First-principles data

At the RPBE+U level, CaO6SrTi2 in Cmmm (biaxial ε∥ = +2%, (001) plane) shows a mean atomic volume of 12.6 Å^3/atom.
At the MACE-MPA-0 (machine-learned potential) level, half-Heusler GeNiZr shows a mean atomic volume of 17.1 Å^3/atom.
At the PBE+D3(BJ) level, HgPSe3 in C2/m (+2% biaxial strain in the (001) plane) shows a mean atomic volume of 25.7 Å^3/atom. In experiments on unstrained HgPSe3 (C2/c), the volume is 25.06 Å³/atom (diffraction).
According to vdW-DF-C09, In2SeTe in R3m has a mean atomic volume of 32.8 Å^3/atom.
At the GFN1-xTB (tight binding) level, AlAs6Ga5 in P3m1 ([1-100] axis strained uniaxially by -1.6%) shows a mean atomic volume of 23.5 Å^3/atom.
At the PET-OMAD-S (machine-learned potential) level, GaInO6Y2 in R3 (at 16 GPa) shows a mean atomic volume of 11.6 Å^3/atom.
At the r2SCAN level, Ca4GeN4 in P21/c (biaxial ε∥ = -1.5%, (010) plane) shows a mean atomic volume of 15.0 Å^3/atom.
According to MACE-MPA-0+D3(BJ) (machine-learned potential), BiSbTe2 in P3m1 (biaxial ε∥ = -2.4%, (0001) plane) has a mean atomic volume of 32.1 Å^3/atom.
At the PET-MAD-S 1.6+D3(BJ) (machine-learned potential) level, tetragonal HfO2 (biaxial ε∥ = -0.5%, (001) plane) shows a mean atomic volume of 10.9 Å^3/atom. In experiments on unstrained HfO2 (P21/c), the volume is 11.53 Å³/atom (diffraction).
At the SevenNet-0 (machine-learned potential) level, Sn2CGe in R3m (remark: doubtful: it relaxed to a cell whose proportions differ from the given one's by over 8%) shows a mean atomic volume of 21.5 Å^3/atom.
According to PBE+D3(BJ), AlAs2B in P-6m2 has a mean atomic volume of 22.4 Å^3/atom.
At the TPSS level, face-centered cubic Sn shows a mean atomic volume of 27.1 Å^3/atom. Measurements on Sn (I41/amd) find a volume of 27.06 Å³/atom (298 K, diffraction).